Computed values

1. orthorhombic Cd3Zn2Se4Te (Imm2): SevenNet-l3i5+D3(BJ) (machine-learned potential) average volume per atom 27.1 A^3/atom
2. monoclinic Mn2Fe2PdNi3 (C2/m): HSE06 hybrid DFT near-Fermi-level density of states (DOS, window half-width ≈ 0.4 eV) 0.345 states/eV per atom, spin polarization near the Fermi level -5.99 %, maximum atom-resolved spin moment 4.090 μB
3. PbNiC2O6 (R-3m): SevenNet-l3i5 (machine-learned potential) Voigt–Reuss–Hill shear modulus 17.17 GPa, Young's modulus (Voigt–Reuss–Hill average) 48.20 GPa, c11 174.0 GPa, c12 83.17 GPa, c13 47.56 GPa, c33 94.56 GPa
4. wurtzite mercuric sulfide: PET-OMAD-S (machine-learned potential) energy relative to the R3m phase -0.26 meV atom⁻¹
5. Rh (Fm-3m), -1% uniaxial strain along [110]: PBEsol+DMFT maximum long-time d-shell magnetic moment in the paramagnetic phase 0.132 μB, largest unscreened (instantaneous) d-shell local moment 1.324 μB, ratio of the quasiparticle effective mass to the band mass 1.223
6. D019 MoCo3: EAM (force field) average volume per atom 12.2 A^3/atom [expt.: volume 11.69 Å³/atom (diffraction)]
7. rhombohedral Zn7Se6Te (R3m): DFT (PBEsol) average volume per atom 23.2 A^3/atom
8. BaOsGeO6 (P312): DFT (PBEsol) average volume per atom 14.4 A^3/atom